DFT results

According to PBEsol, MoRu in P4/mmm has a theoretical density of 11.42 g cm⁻³, an average nearest-neighbor distance of 2.721 angstrom, a lattice constant a of 2.737 angstrom, a c-axis lattice parameter of 3.825 angstrom and a Mo-site bond length averaged over the 14 nearest neighbours of 2.883 angstrom.

At the PBE level, Mg2Pb in Fm-3m (-0.75% isotropic strain within the (001) plane) shows a theoretical density of 5.186 g cm⁻³, an average nearest-neighbor distance of 2.985 angstrom, a d_min(Pb–first shell) of 2.985 angstrom, a largest Pb–ligand distance in the first coordination shell of 2.985 angstrom and an out-of-plane strain ε_⊥ for the (001) orientation of 0.617 %. Experimentally, unstrained Mg2Pb (antifluorite, Fm-3m) has a density of 5.1 g/cm³.

According to PBEsol, ScPb2SbO6 in Fm-3m (+1.5% biaxial strain in the (001) plane) has a theoretical density of 8.320 g cm⁻³, an average nearest-neighbor distance of 2.170 angstrom, a d_min(Sb–first shell) of 1.969 angstrom, a largest Sb–ligand distance in the first coordination shell of 2.004 angstrom and an out-of-plane strain ε_⊥ for the (001) orientation of -0.952 %.

At the PBEsol level, Br2IRb in P4/mmm shows a theoretical density of 2.784 g cm⁻³, an average nearest-neighbor distance of 2.883 angstrom, a lattice constant a of 5.090 angstrom, a c-axis lattice parameter of 8.570 angstrom and an I-site bond length averaged over the 2 nearest neighbours of 3.070 angstrom. In experiments on Br2IRb (orthorhombic, Pnma), the density is 3.84 g/cm³.

At the PBEsol level, ordered In0.5Al1.5O3 in Cm shows a theoretical density of 4.575 g cm⁻³, an average nearest-neighbor distance of 1.824 angstrom, a lattice constant a of 12.24 angstrom, a lattice parameter b of 3.047 angstrom, a c-axis lattice parameter of 5.825 angstrom and a ∠(a, c) of the conventional cell of 103.0 °.

At the PBE+D3(BJ) level, S3SnTeW in P-6m2 shows a theoretical density of 6.910 g cm⁻³, an average nearest-neighbor distance of 2.666 angstrom, a lattice constant a of 3.303 angstrom, a c-axis lattice parameter of 26.76 angstrom and a Sn-site bond length averaged over the 6 nearest neighbours of 2.890 angstrom.

According to PBE, SrHfMoO6 in F-43m has a theoretical density of 5.970 g cm⁻³, an average nearest-neighbor distance of 2.040 angstrom, a lattice constant a of 7.987 angstrom and a Sr-site bond length averaged over the 12 nearest neighbours of 2.825 angstrom.

According to PBEsol, InNaS2 in R-3m has a theoretical density of 4.043 g cm⁻³, an average nearest-neighbor distance of 2.694 angstrom, a lattice constant a of 3.800 angstrom, a c-axis lattice parameter of 19.89 angstrom and an In-site bond length averaged over the 6 nearest neighbours of 2.634 angstrom. In experiments on InNaS2 (R-3m), a = 3.803, c = 19.89 Å (powder, X-ray diffraction).

According to PBE, ordered CuAl0.5Ga0.5O2 in P-3m1 has a theoretical density of 5.533 g cm⁻³, an average nearest-neighbor distance of 1.899 angstrom, a lattice constant a of 2.946 angstrom, a c-axis lattice parameter of 11.49 angstrom and an Al-site bond length averaged over the 6 nearest neighbours of 1.950 angstrom.

At the PBEsol level, AsAu3IRb in P3m1 shows a theoretical density of 7.742 g cm⁻³, an average nearest-neighbor distance of 2.663 angstrom, a lattice constant a of 5.894 angstrom, a c-axis lattice parameter of 6.261 angstrom and an As-site bond length averaged over the 3 nearest neighbours of 2.417 angstrom.

At the PBEsol level, rock-salt BrRb in Fm-3m (+2% isotropic strain within the (001) plane) shows a theoretical density of 3.304 g cm⁻³, an average nearest-neighbor distance of 3.407 angstrom, a d_min(Rb–first shell) of 3.407 angstrom, a largest Rb–ligand distance in the first coordination shell of 3.492 angstrom and an out-of-plane strain ε_⊥ for the (001) orientation of -0.485 %. Experimentally, unstrained BrRb (face-centred cubic, Fm-3m) has a density of 3.35 g/cm³.

According to LDA, CaO6PbRu2 in I-42m has a theoretical density of 7.941 g cm⁻³, an average nearest-neighbor distance of 2.037 angstrom, a lattice constant a of 5.480 angstrom, a c-axis lattice parameter of 7.597 angstrom and a Pb-site bond length averaged over the 4 nearest neighbours of 2.440 angstrom.